- TaSnS2Se2 (P2/m), sheet, 1 layer: PBE+D3(BJ) mean distance to the nearest neighbour 2.557 Å, height between the outermost atoms 3.233 Å, lattice constant a 3.552 Å, lattice constant b 6.648 Å
- diamond cubic silicon (Fd-3m), (001) surface plane, H-passivated thin film, t = 6.8 Å: DFT (r2SCAN) ionization potential 5.47 eV
- PtSeTe (P3m1), Br at the Se position (Br_Se), 1 out of 9: PBE+D3(BJ) substitution energy 0.35 eV
- cobalt(II) iodide (P-3m1): rev-vdW-DF2 lattice constant a 3.848 Å, lattice constant c 6.247 Å, density 6.483 g/cm³, mean distance to the nearest neighbour 2.652 Å, mean spacing of the layers 6.247 Å [measured: a = 3.96, c = 6.65 Å (CdI2 type), density = 5.68 g/cm³ (288 to 298 K)]
- CuSe (Pmmn), sheet, 2 layers: DFT (LDA) density of states within about 0.2 eV of the Fermi level 0.411 states/eV per atom
- CoCu (P-6m2): DFT (PBEsol) lattice constant a 2.454 Å, lattice constant c 4.175 Å, density 9.339 g/cm³, mean distance to the nearest neighbour 2.454 Å, shortest distance between two atoms 2.454 Å
- zinc-blende CdSe (F-43m), (110) surface, 10.9 Å film: HSE06@PBE calculated smallest direct gap 1.951 eV [measured: bulk CdSe (zincblende, F-43m): band gap = 1.7 eV (300 K)]
- Li2TaNbO6 (R-3), (11-20) surface, 5.2 Å film: DFT (PBE) electron affinity 3.59 eV
- MgZn2Te3 (P3m1), (11-20) surface plane, film thickness 8.7 Å: HSE06@PBE electron affinity 3.05 eV
- TeS3 (Im-3m): DFT (PBE) density 4.414 g/cm³, mean distance to the nearest neighbour 2.761 Å, mean distance from Te to its 6 nearest neighbours 2.761 Å, mean distance from S to its 6 nearest neighbours 2.761 Å
- Ti4CN3 (C2/m), (010) surface, 7.5 Å film: PET-OMat-S (machine-learned potential) surface energy 2.83 J/m²
- Ga5P3As2 (R3m), (11-20) surface plane, film thickness 5.9 Å: DFT (PBEsol) calculated smallest direct gap 0.467 eV [measured: GaP0.6As0.4 (alloy, F-43m): smallest direct gap = 2.16 eV (polycrystal, 1e+17 carriers per cm³, 300 K, electroreflectance)]
- L12 Cu3Au, (111) surface plane, film thickness 4.3 Å: DFT (r2SCAN) mean distance to the nearest neighbour 2.568 Å, distance between the film's outermost nuclei 2.397 Å, shortest distance between two atoms 2.542 Å
- Zn5S3Se2 (R3m), (11-20) surface, 3.9 Å film: DFT (r2SCAN) (remark: doubtful: it includes the strain energy of another functional's geometry) surface energy 0.38 J/m²
- NiIrSi2 (Pmn21), (100) surface, 3.4 Å film: PET-OMat-S (machine-learned potential) surface energy 1.69 J/m²
- BaMg2PbSb (Pmm2): PW91 density of states within about 0.4 eV of the Fermi level 0.213 states/eV per atom
- In3Al2P3As2 (Cm): PET-OMat-S (machine-learned potential) lowest optical phonon at the zone centre (negative if imaginary) 49.56 cm⁻¹
- hexagonal close-packed osmium: PET-OMat-S (machine-learned potential) volume 14.4 Å³ per atom [measured: volume = 13.99 Å³/atom (diffraction)]
- Sc2In2AlN5 (Imm2), (010) surface, 4.6 Å film: DFT (PBE) electron affinity 2.87 eV
- GaAlNP (P3m1): PET-OMAD-S+D3(BJ) (machine-learned potential) energy of formation -0.55 eV per atom
- beta-NaFeO2-type magnesium silicon nitride, O at the N position (O_N) (site 1 of 2), 1 out of 16: DFT (PBE) (remark: doubtful: it includes the strain energy of another functional's geometry) substitution energy 0.31 eV
- rock-salt indium nitride, (001) surface plane, film thickness 4.6 Å: DFT (PBEsol) density of states within about 0.2 eV of the Fermi level 0.105 states/eV per atom
- Ba2Mn2OSe2F2 (I4/mmm), (100) surface plane, film thickness 8.5 Å: DFT (PBEsol) (remark: doubtful) largest spin moment on one atom 3.537 μB
- BeHg2Zn (P21), (001) surface plane, film thickness 6.3 Å: PBE+D3(BJ) (remark: doubtful: it includes the strain energy of another functional's geometry) surface energy 0.83 J/m²
- Sr2SeS (P4/mmm), (110) surface plane, film thickness 12.4 Å: DFT (r2SCAN) electron affinity 1.93 eV
- beta-indium monoselenide (P63/mmc), 2D form, 1 layer thick: r²SCAN+D3(BJ) ionization potential 6.29 eV
- Li4Mg (C2/m): SevenNet-0 (machine-learned potential) volume 20.0 Å³ per atom
- WVS4 (C2/m), 2D form, 1 layer thick: r²SCAN+D3(BJ)-ATM work function 5.98 eV
- MgZnCl4 (P-4m2), Al at the Mg position (Al_Mg), 1 out of 4: r²SCAN+D3(BJ) substitution energy 3.73 eV
- CaAl2Si2, (11-20) film, about 8 Å thick, with Sr for the outermost Ca: DFT (PBEsol) mean distance to the nearest neighbour 2.571 Å, height between the outermost atoms 6.524 Å, distance from a replaced site to the nearest atom of the rest of the film 3.037 Å
- NiAgAl2 (C2/m), (010) surface plane, film thickness 5.7 Å: DFT (PBE) mean distance to the nearest neighbour 2.505 Å, distance between the film's outermost nuclei 4.304 Å, shortest distance between two atoms 2.412 Å
- Pd4Se (P-421c), (001) surface, 11.3 Å film: DFT (LDA) (remark: doubtful: it includes the strain energy of another functional's geometry) surface energy 1.62 J/m²